Simulation summary

Cr3CoS4Br4, sheet by DFT (r2SCAN) -> electron affinity 5.88 eV
W<sub>2</sub>MoS<sub>3</sub>Te<sub>3</sub>, 2D sheet by HSE06@PBE (remark: doubtful) -> electron affinity 4.29 eV
alpha-CdSO4 (#31), (100) surface, film 6.6 angstroms in thickness by DFT (PBE) -> electron affinity 4.78 eV
3C-SiC (F-43m), (110) facet, 10.8 Å film, hydrogen-capped by DFT (PBE) -> electron affinity 3.26 eV
phenacite-type Ge<sub>3</sub>N<sub>4</sub>, (0001) facet, 4.7 Å film by HSE06@PBE -> electron affinity 5.58 eV
AgCoO<sub>2</sub> (silver cobalt oxide) (R-3m), (11-20) facet, 8.5 Å film by DFT (PBEsol) -> electron affinity 4.50 eV
CsI (cesium iodide), film with its surfaces parallel to the (110) planes, about 11 Å thick by DFT-LDA -> electron affinity 2.10 eV
Na<sub>2</sub>PtH<sub>6</sub> (sodium platinum hydride) (Fm-3m), (110) facet, 7.7 Å film by TPSS -> electron affinity 2.32 eV
WMoSe4 (Pmmn), sheet, 1 layer by optB88-vdW -> electron affinity 3.83 eV
WS<sub>2</sub> (tungsten sulfide) (P6<sub>3</sub>/mmc), 2D sheet, 1 layer by rVV10 -> electron affinity 4.06 eV; vs experimental value: WS2 (R3m): electron affinity 3.62 eV (film, 1 layer, inverse photoemission with UPS)
theta-Al<sub>2</sub>O<sub>3</sub>, (100) facet, 17.4 Å film by DFT (PBE) -> electron affinity 2.63 eV; vs experimental value: Al2O3 (phase not stated): electron affinity 1 eV
CaGa<sub>2</sub>As<sub>2</sub> (calcium gallium arsenide) (R-3m), (11-20) facet, 4.0 Å film by DFT (PBEsol) -> electron affinity 3.07 eV
ScSbSeTe<sub>2</sub> (R3m), 2D sheet, 2 layers by r²SCAN+D3(BJ) (remark: doubtful) -> electron affinity 4.03 eV
Zn<sub>2</sub>PBr (R3m), 2D sheet, 2 layers by DFT (r2SCAN) -> electron affinity 3.80 eV
SrCu<sub>2</sub>O<sub>3</sub> (strontium copper oxide) (Pmmn), (100) facet, 8.0 Å film by DFT (PBE) -> electron affinity 4.21 eV
SnGe4Si (Imm2), (100) surface, 6.1 Å film, hydrogen-capped by DFT (PBE) -> electron affinity 3.51 eV